According to PBE, the (11-20) surface of CrMo3C2N2 (P-6m2) (4.2 Å film) (remark: doubtful) has a computed energy gap of 0.0 eV.
According to PBE+rVV10L, a nanosheet of ordered W0.5Mo0.5S2 (Cm, monoclinic) (2 layers) has a computed energy gap of 1.2 eV. Measurements on W0.5Mo0.5S2 (alloy, P63/mmc) find an optical gap of 1.87 eV (1 layer, reflectance contrast at room temperature).
At the r²SCAN level, CdIrO3 (Cmcm, orthorhombic) shows a computed energy gap of 0.0 eV.
According to PBE0@PBE, CdZnSe2 (P3m1) has a computed energy gap of 2.2 eV. In experiments on CdZnSe2 (alloy, F-43m), the band gap is 2.1 eV (experimental value quoted from Adachi's 2009 compilation).
At the LDA level, the (0001) face of SnO2 (tin dioxide) (P3_221, trigonal) (6.4 Å film) shows a computed energy gap of 1.5 eV. When bulk SnO2 (phase not stated) is measured, the band gap is 3.6 eV (macroscopic bulk).
According to HSE06@PBE, the (110) surface of zinc-blende GaP (F-43m) (15.6 Å film) has a computed energy gap of 1.9 eV. In the lab, GaP (F-43m) shows a band gap of 2.3 eV (p-type).
According to HSE06@PBE, the (010) face of Ga3Al2P4As (Cm, monoclinic) (5.8 Å film) has a computed energy gap of 1.1 eV.
According to PBE, the (001) surface of Sc2AlAs3 (Immm) (17.2 Å film) has a computed energy gap of 0.0 eV.
According to HSE06@PBE, the (001) face of ordered Ge0.4Si0.6 (C2/m, monoclinic) (5.4 Å film, hydrogen-capped) has a computed energy gap of 3.0 eV.
At the PBEsol level, the (11-20) face of TlAlPAs (P3m1, trigonal) (12.3 Å film) shows a computed energy gap of 0.5 eV.
According to PBE, the (100) face of CdBiS2Br (C2/m, monoclinic) (13.3 Å film) has a computed energy gap of 0.8 eV.
According to PBE, the (11-20) face of Ca2NF (calcium nitride fluoride) (R-3m, rhombohedral) (5.3 Å film) has a computed energy gap of 0.4 eV.
At the HSE06@PBE level, a nanosheet of Pb3SnO4 (Pm, monoclinic) (2 layers) shows a computed energy gap of 2.5 eV.
At the PBEsol level, the (100) surface of YAl2N3 (P21/m) (5.6 Å film) shows a computed energy gap of 0.0 eV.
According to HSE06@PBE, ZrBr4 (P2/c) has a computed energy gap of 4.1 eV.
According to PW91, ordered Mg0.5Zn0.5Te (P3m1, trigonal) has a computed energy gap of 1.2 eV.
At the HSE06@PBE level, ZnSnO3 (zinc metastannate) (C2/m, monoclinic) shows a computed energy gap of 3.2 eV. In experiments on ZnSnO3 (phase not stated), the band gap is 3.5 eV (1e+20 carriers per cm³).
At the TPSS level, the (100) face of ordered Sn0.5Si0.5 (Pmma, orthorhombic) (10.5 Å film, hydrogen-capped) shows a computed energy gap of 0.9 eV.
According to LDA, the (11-20) face of ScZnInO4 (R3m, rhombohedral) (5.2 Å film) has a computed energy gap of 1.5 eV.
At the r2SCAN+rVV10 level, rhombohedral tungsten disulfide shows a computed energy gap of 1.0 eV. In experiments on it, the optical gap is 2.07 eV (3R).
At the PBE level, the (10-10) face of GaN (gallium nitride) (5.5 Å film) shows a computed energy gap of 2.0 eV. In the lab, bulk GaN (wurtzite, P63mc) shows a band gap of 3.5 eV.
According to WC, HfZr2N3 (P-3m1) has a computed energy gap of 0.0 eV.
At the PBE level, the (110) face of OsCoSb4 (P2/m, monoclinic) (8.5 Å film) shows a computed energy gap of 0.0 eV.
At the PBEsol level, the (001) surface of HfZrO4 (P21) (15.6 Å film) (remark: doubtful) shows a computed energy gap of 3.0 eV.
At the PBE level, β-yttrium disilicate (C2/m, monoclinic) shows a computed energy gap of 4.9 eV.
At the HSE03 level, the (110) face of YScN2 (P4/mmm, tetragonal) (11.7 Å film) shows a computed energy gap of 0.8 eV.
According to HSE03, a slab cut parallel to the (101) plane of Ni2TlS2 (about 7 Å thick) has a computed energy gap of 0.0 eV.
According to HSE06@PBE, ordered CdTe0.25S0.75 (P-43m, cubic) has a computed energy gap of 1.4 eV.
According to PBE+D3(BJ), a nanosheet of 4H-tin disulfide (P6_3mc, hexagonal) (3 layers) has a computed energy gap of 1.3 eV. As measured, bulk SnS2 (4-layer polytype, P63mc) has a band gap of 2.22 eV (optical absorption).
According to PBEsol, the (010) face of SnSi2Ge3 (Imm2, orthorhombic) (12.1 Å film, hydrogen-capped) has a computed energy gap of 0.5 eV.
According to r²SCAN, brookite (titanium dioxide) has a computed energy gap of 2.7 eV. In experiments on TiO2 (Pbca), the band gap is 3.2 eV (brookite).
According to revPBE, PtFeCo6 (Fm-3m, cubic) has a computed energy gap of 0.0 eV.